DFT results

* Ge5Sn (I-4m2): TPSS (remark: doubtful: it includes the strain energy of another functional's geometry) formation energy 0.0 eV per atom
* Ga2AsSb (P3m1): GGA-PBE (remark: doubtful: it includes the strain energy of another functional's geometry) formation energy -0.2 eV per atom
* HfZrSi2 (Pmmm): LAK (remark: doubtful: it includes the strain energy of another functional's geometry) formation energy -0.4 eV per atom
* sodium arsenide (P63/mmc): GGA-PBE formation energy -0.4 eV per atom; vs measured: formation enthalpy = -205.02 kJ/mol (single crystal, 298.15 K)
* fluorite-type SiO2 (Fm-3m): GGA-PBEsol (remark: doubtful: it includes the strain energy of another functional's geometry) formation energy -1.7 eV per atom; vs measured: SiO2 (P3121): formation enthalpy = -910.9 kJ/mol (298 K, Kubaschewski thermochemical tables)
* Ge2SbGaTe5 (P3m1): r²SCAN+rVV10 (remark: doubtful: it includes the strain energy of another functional's geometry) formation energy -0.1 eV per atom
* Ni3PtFe2Mn2 (Amm2): GGA-PBEsol formation energy 0.0 eV per atom
* AlCuTi2 (P4/mmm): GGA-PBE (remark: doubtful: it includes the strain energy of another functional's geometry) formation energy -0.2 eV per atom
* Li2AuAl3O6 (C2/m): SevenNet-l3i5 (machine-learned potential) formation energy -2.3 eV per atom
* rubidium carbonate (P63/mcm): GGA-PBEsol formation energy -1.8 eV per atom; vs measured: Rb2CO3 (P21/c): formation enthalpy = -1136 kJ/mol (298 K)
* CdMg3F8 (C2/m): WC formation energy -3.3 eV per atom
* copper indium oxide (P3m1): PW91 (remark: doubtful: it includes the strain energy of another functional's geometry) formation energy -0.8 eV per atom
* PtSc2SnO6 (P-6m2): GGA-PBEsol formation energy -2.1 eV per atom
* Ta2W2Si3Ge (Pmm2): vdW-DF (remark: doubtful: it relaxed to a cell whose proportions differ from the given one's by over 8%) formation energy 0.1 eV per atom
* magnesium oxide (R-3m): GGA-PBEsol formation energy -2.8 eV per atom; vs measured: MgO (periclase, Fm-3m): formation enthalpy = -601.7 kJ/mol (298 K, coarse crystals)
* InScO3 (R3c): GGA-PBE formation energy -2.5 eV per atom
* AlGaN2 (Pm): DFT-LDA (remark: doubtful: it includes the strain energy of another functional's geometry) formation energy -0.9 eV per atom
* KP2 (Fd-3m): r²SCAN (remark: doubtful) formation energy 0.1 eV per atom
* EuSc2PdSi3 (Pnma): PBE+U formation energy -0.7 eV per atom
* ReTiS3Te (P3m1): GGA-PBE (remark: doubtful: it includes the strain energy of another functional's geometry) formation energy -0.6 eV per atom
* Fe5Mn3Pt2 (R-3m): PET-OMat-S (machine-learned potential) formation energy 0.1 eV per atom
* potassium metasilicate (C2/c): GGA-PBE formation energy -2.1 eV per atom; vs measured: K2SiO3 (phase not stated): formation enthalpy = -1545.1 kJ/mol (298 K)
* PdCo2Fe3 (P-3m1): GGA-PBEsol formation energy 0.1 eV per atom
* Ti2ZrPb3O9 (Pmm2): GGA-PBE formation energy -2.4 eV per atom
* TiHf2NbO8 (Pmmm): AM05 (remark: doubtful: it includes the strain energy of another functional's geometry) formation energy -3.1 eV per atom
* Al2IrNb (I-4m2): GGA-PBE (remark: doubtful: it includes the strain energy of another functional's geometry) formation energy -0.5 eV per atom
* Rh2AgCu3 (Pm): GGA-PBEsol formation energy 0.1 eV per atom
* Hf4Ni3P8 (P-4m2): GGA-PBEsol (remark: doubtful: it includes the strain energy of another functional's geometry) formation energy -1.0 eV per atom
* CdHg4SeTe4 (I-4): r²SCAN formation energy -0.3 eV per atom
* Ca3ZnO4 (Pm-3m): GGA-PBE formation energy -2.5 eV per atom
* Sn2SSe (P4/mmm): revTPSS formation energy -0.5 eV per atom
* V2In3As3 (R32): GGA-PBEsol formation energy 0.2 eV per atom